Ti4Al2CN (space group #164), constrained to the Zr4Al2CN lattice by DFT (LDA) -> calculated band-gap energy 0.0 eV
WSSe (space group #6), under biaxial strain of -2.4% in the (001) plane by GFN1-xTB (tight binding) -> calculated band-gap energy 1.4 eV [experimental value: WSSe (P3m1): optical gap 1.9 eV (film, 1 layer, 0 K, photoluminescence)]
ordered Hf0.5Zr0.5O2 (space group #115), at 16 gigapascals by GW (G₀W₀@PBE) -> calculated band-gap energy 5.8 eV
cesium hexachlororuthenate(IV) (space group #225) by DFT-PBEsol -> calculated band-gap energy 0.0 eV
Pb2HfTiO6 (space group Pmm2), -0.75% uniaxial strain along [010] by DFT-PBE -> calculated band-gap energy 2.4 eV
SnGe2Te3 (space group #123), at 4 gigapascals by DFT-PBEsol -> calculated band-gap energy 0.0 eV
MgCuP (space group Pnma), +1% biaxial strain in the (100) plane by r2SCAN+rVV10 -> calculated band-gap energy 0.3 eV
ordered In0.5Al0.5P (space group #156), constrained to the InGaP2 lattice by DFT-r2SCAN -> calculated band-gap energy 1.5 eV [experimental value: In0.5Al0.5P (alloy, F-43m): smallest direct gap 2.69 eV (film, 5 K)]